Calculated properties

crystal & symmetry & experiment & theory & remark & highest optical phonon frequency at Γ [cm^-1] \\
\hline
AgMnIn4S8 & R3m & - & r2SCAN & without LO-TO splitting & 357 \\
Ca3Ga3SbSi2O14 & P321 & - & r2SCAN & without LO-TO splitting & 997 \\
YAl3O6 & C2/c & - & r2SCAN & without LO-TO splitting & 892 \\
Bi2Ge2Se5 & P-3m1 & - & r²SCAN+rVV10 & has imaginary modes; without LO-TO splitting & 189 \\
BaSn3S6 & P21/m & - & r²SCAN+rVV10 & without LO-TO splitting & 341 \\
Al2TeSe4 & I4/m & - & r²SCAN+rVV10 & without LO-TO splitting & 418 \\
PtSe4 & P21/c & - & r²SCAN+rVV10 & without LO-TO splitting & 261 \\
CaSc2ZrO6 & R3 & - & r2SCAN & without LO-TO splitting & 660 \\
Na4MoO2N2 & P-1 & - & r2SCAN & without LO-TO splitting & 931 \\
GaC4N2H4Cl3 & C2/c & - & r²SCAN+rVV10 & without LO-TO splitting & 3208 \\
In2Te2S & I41md & - & r²SCAN+rVV10 & without LO-TO splitting & 336 \\
HfFeIrAl & F-43m & - & r2SCAN & without LO-TO splitting & 297 \\
cubic magnesium hexafluorozirconate & - & - & r2SCAN & has imaginary modes; without LO-TO splitting & 656 \\
Mg3NiO4 & Pm-3m & - & PBEsol+U & without LO-TO splitting & 521 \\
Sr3ScIrO6 & R-3c & - & r2SCAN & without LO-TO splitting & 624 \\
AgCuSb2Se4 & C2 & - & r²SCAN+rVV10 & without LO-TO splitting & 191 \\
Rb2BiMoO4(PO4) & Ibca & - & r2SCAN & without LO-TO splitting & 1117 \\
Ca4TeSe3 & P2/c & - & r²SCAN+rVV10 & without LO-TO splitting & 253 \\
galena (lead sulfide) & Fm-3m & highest zone-centre phonon 65.04 cm⁻¹ (300 K, zone-centre TO phonon) & r²SCAN+rVV10 & without LO-TO splitting & 61 \\
NaCrGe2O6 & C2/c & - & r²SCAN+U & without LO-TO splitting & 926 \\
C14 TaMn2 & - & - & r2SCAN & without LO-TO splitting & 371 \\
Sm3MnGaS7 & P63 & - & r2SCAN & without LO-TO splitting & 384 \\
Hf3Te2 & I4/mmm & - & r²SCAN+rVV10 & without LO-TO splitting & 173 \\
Ba2AlNbS6 & R-3m & - & r2SCAN & has imaginary modes; without LO-TO splitting & 438 \\